DFT results

compound, symmetry, case, method, remark, result, experimental value
B1 Li3 O8 P2, "C2/c, monoclinic", -, r2SCAN, -, magnetic moment 0.00 μ_B/atom, -
NaNiO2, P3121, -, HSE06, -, maximum local moment m_max 1.90 μ_B; saturation magnetic polarisation J_s 0.00 T; energy change from FM to the most stable non-FM ordering -260 meV per magnetic atom, "NaNiO2 (monoclinic Jahn-Teller distorted layered structure, C2/m): ordered moment = 1 μB (powder, for Ni, neutron diffraction)"
Suzuki phase Li₆MgF₈, -, -, r2SCAN, -, magnetic moment 0.00 μ_B/atom, -
GeMoO4, P2/c, (10-1) surface, r2SCAN, -, VBM depth below vacuum 6.01 eV, -
Cu1 Ir1 O2, "Cm, monoclinic", no spin, r2SCAN, -, volume per atom 11.3 A^3/atom, -
Ca4 P2 Te1, "Pnma, orthorhombic", -, r2SCAN, -, magnetic moment 0.00 μ_B/atom, -
Heusler ScNi₂Sn, -, -, r2SCAN, -, ΔE_f -0.54 eV atom⁻¹, -
Ba1 Ni3 Se4, "P2₁/c, monoclinic", -, r2SCAN, the magnetic order is undecided, maximum local moment m_max 0.80 μ_B; saturation magnetic polarisation J_s 0.03 T; spin polarization ratio at the Fermi energy (absolute value) 7 %, -
AlPO4, P-1, -, HSE06, -, calculated VBM–CBM gap 6.52 eV, AlPO4 (phase not stated): optical gap = 8.1 eV
Sb1 Sn1 Te1, "P3̄m1, trigonal", -, r2SCAN+rVV10, -, calculated VBM–CBM gap 0.00 eV, -
Ni3Ta7O19, P63/m, -, r2SCAN, -, calculated VBM–CBM gap 0.38 eV, -
Ni2 O5 Si1, "C2/m, monoclinic", -, r2SCAN+U, -, calculated VBM–CBM gap 0.28 eV, -
FeVO3, Pna21, -, r2SCAN, -, "energy gain of noncollinear order over the lowest collinear state 0.0 meV per magnetic atom; non-collinear energy gain ΔE at fixed cell and atomic positions 0.0 meV per magnetic atom; energy gain of noncoplanar order over the lowest coplanar or collinear state 0.0 meV per magnetic atom; energy gain ΔE of the lowest spin order identified, collinear or noncollinear, vs. the candidate's own order 0.0 meV per magnetic atom; m_net per magnetic atom (spins free to rotate) 0.00 μ_B; magnetisation μ₀M with spins free to rotate 0.00 T", -
S1 Se2 Tl6, "C2/m, monoclinic", -, HSE06+D3, -, HSE06 bulk modulus 25 GPa; elastic shear modulus μ at the HSE06 level 10 GPa; E (HSE06) 27 GPa; average speed of sound 1.19 km s⁻¹; minimum shear modulus 3.8 GPa, -
H6 K2 Li1 Mn1, "Fm3̄m, cubic", -, r2SCAN, -, volume per atom 12.3 A^3/atom, -
Ga1 N4 Sc3, "P2/m, monoclinic", -, r2SCAN, -, volume per atom 11.5 A^3/atom, -